Calculated properties

compound  symmetry  case  functional  remark  result  measured
orthorhombic AgCNS  Pnnm, No. 58  +1% biaxial strain in the (001) plane  PET-OMat-S (machine-learned potential)  -  energy relative to the unstrained cell 0.268 meV/atom; mean in-plane stress, positive in tension 0.202 GPa  -
famatinite-type Cu$_3$AsSe$_4$  -  +5.4% shear strain between [100] and [001]  DFT (r2SCAN)  -  density of states within about 0.2 eV of the Fermi level 0.278 states/eV per atom; energy relative to the unstrained cell 6.943 meV/atom; shear stress 1.900 GPa  -
MgBi2O6  P-421m  -  hybrid DFT (HSE06)  -  calculated band gap 0.00 eV  MgBi2O6 (phase not stated): band gap = 1.8 eV (approximate, n-type conductor)
Sn$_3$HfS$_3$Se$_5$  P3m1, No. 156  +1% biaxial strain in the (0001) plane  hybrid DFT (HSE06)  -  calculated smallest direct gap 1.730 eV; median energy of the optical transitions 5.262 eV  -
bcc SF$_6$  Im$\bar{3}$m, No. 229  at 4 GPa  GW (G0W0 from HSE06)  -  calculated smallest direct gap 13.36 eV  -
Li$_2$SiTe$_3$  Imm2, No. 44  -  DFT (r2SCAN)  -  calculated band gap 0.44 eV  -
CdBH$_5$  C2/c, No. 15  -1.5% biaxial strain in the (001) plane, other dimensions held  DFT (LDA)  -  calculated smallest direct gap 2.094 eV  -
Zr$_3$TiS  Pm$\bar{3}$m, No. 221  -  MACE-MPA-0 (machine-learned potential)  -  volume 22.5 Å³/atom  -
ordered In$_{0.5}$Ga$_{0.5}$S$_{0.5}$Se$_{0.5}$  R3m, No. 160  +1.6% biaxial strain in the (0001) plane  r2SCAN+rVV10  -  calculated band gap 0.83 eV  -
GaS  R$\bar{3}$m, No. 166  at 2 GPa  rSCAN  -  electron effective mass 0.47 m_e  -
HgIn$_4$As$_4$Se  R3m, No. 160  +2.25% shear strain between [0001] and [1-100]  DFT (r2SCAN)  -  energy relative to the unstrained cell 0.990 meV/atom; shear stress 0.489 GPa  -
Ag2BrI  -  sheet  HSEsol  doubtful  ionization potential 6.86 eV  -
Ruddlesden-Popper Ba2ZrO4  I4/mmm  +2% uniaxial strain along [001]  HSEsol  -  onset of strong absorption (10 per μm) 5.535 eV; reflectance at 589 nm 11.24 %; refractive index at 589 nm 2.009; extinction coefficient at 589 nm 0.000; refractive index at 193 nm 2.721; extinction coefficient at 193 nm 0.768  -
TiPtS$_4$  P$\bar{3}$m1, No. 164  -  r2SCAN+rVV10  -  calculated smallest direct gap 0.572 eV  -
Ca$_3$Al$_3$Sn$_2$VO$_{14}$  P321, No. 150  -  hybrid DFT (HSE06)  -  calculated smallest direct gap 3.301 eV  -
Sc4O  Cmce  -  r2SCAN+rVV10  -  density of states within about 0.2 eV of the Fermi level 1.583 states/eV per atom  -
LiBGeO$_4$  I$\bar{4}$, No. 82  +1% biaxial strain in the (110) plane  mBJ  -  calculated band gap 7.06 eV  -
Hf$_2$Sn$_3$Te$_{10}$  C2/m, No. 12  -  rev-vdW-DF2  -  formation energy -0.37 eV/atom  -
ordered Ga$_{0.75}$Al$_{0.25}$P$_{0.25}$As$_{0.75}$  Pmm2, No. 25  +3% uniaxial strain along [100], other dimensions held  r2SCANh  -  calculated smallest direct gap 1.745 eV  -
Ta$_7$Ir  Im$\bar{3}$m, No. 229  -  MS-B86bl  -  density of states within about 0.2 eV of the Fermi level 0.886 states/eV per atom  -
Sc$_3$Au$_2$Zn$_2$Ge$_2$  Cm, No. 8  -  SevenNet-0 (machine-learned potential)  -  formation energy -0.66 eV/atom  -
ullmannite-type IrBiSe  -  -0.8% uniaxial strain along [111]  hybrid DFT (HSE06)  -  calculated band gap 1.19 eV  -
B$_2$SbAs  P$\bar{4}$m2, No. 115  -  DFT (r2SCAN)  -  transverse speed of sound in a polycrystal 4.350 km/s; elastic Debye temperature 566.1 K  -
ordered Cs$_{1.5}$K$_{0.5}$AgAs  Pm, No. 6  -  hybrid DFT (HSE06)  -  volume 36.2 Å³/atom  -
HfPd$_4$Al$_3$  R$\bar{3}$m, No. 166  -3% biaxial strain in the (0001) plane, other dimensions held  MS-B86bl  -  density of states within about 0.2 eV of the Fermi level 0.473 states/eV per atom  -
C$_{16}$H$_{22}$Br$_6$F$_2$As$_2$Sn  P$\bar{1}$, No. 2  -  PET-MAD-S 1.6+D3(BJ) (machine-learned potential)  -  lowest optical phonon at the zone centre (negative if imaginary) 27.79 cm⁻¹  -
LiZrPdIn  P4/nmm, No. 129  -  DFT (r2SCAN)  -  density 7.151 g/cm³; mean distance to the nearest neighbour 2.764 Å; lattice constant a 4.861 Å; lattice constant c 6.278 Å; mean distance from the Pd site to its 14 nearest neighbours 3.099 Å  -
TaAu$_2$  P6/mmm, No. 191  -  DFT-PBEsol  -  density of states within about 0.2 eV of the Fermi level 0.320 states/eV per atom; mean Fermi velocity 6.351 10⁵ m/s; shear modulus (Hill average) 68.99 GPa; Young's modulus (Hill average) 187.1 GPa; elastic constant C11 347.7 GPa; elastic constant C12 191.0 GPa  -
AgFe2GaTe4  P1  -  DFT-PBEsol  not the ground state  magnetic moment 0.82 μB/atom  -
Ca$_3$SiO  Imma, No. 74  -1.5% biaxial strain in the (010) plane  DFT-PBEsol  -  volume 19.8 Å³/atom  unstrained Ca3SiO (Pnma): volume = 20.98 Å³/atom (diffraction)
RbPbIBr$_2$  Cmc2$_1$, No. 36  -  hybrid DFT (HSE06)  -  formation energy -1.35 eV/atom  -
MnGa$_2$BiO$_8$  Cmmm, No. 65  on the lattice of MnGa2SbO8  hybrid DFT (HSE06)  -  magnetic moment 0.17 μB/atom  -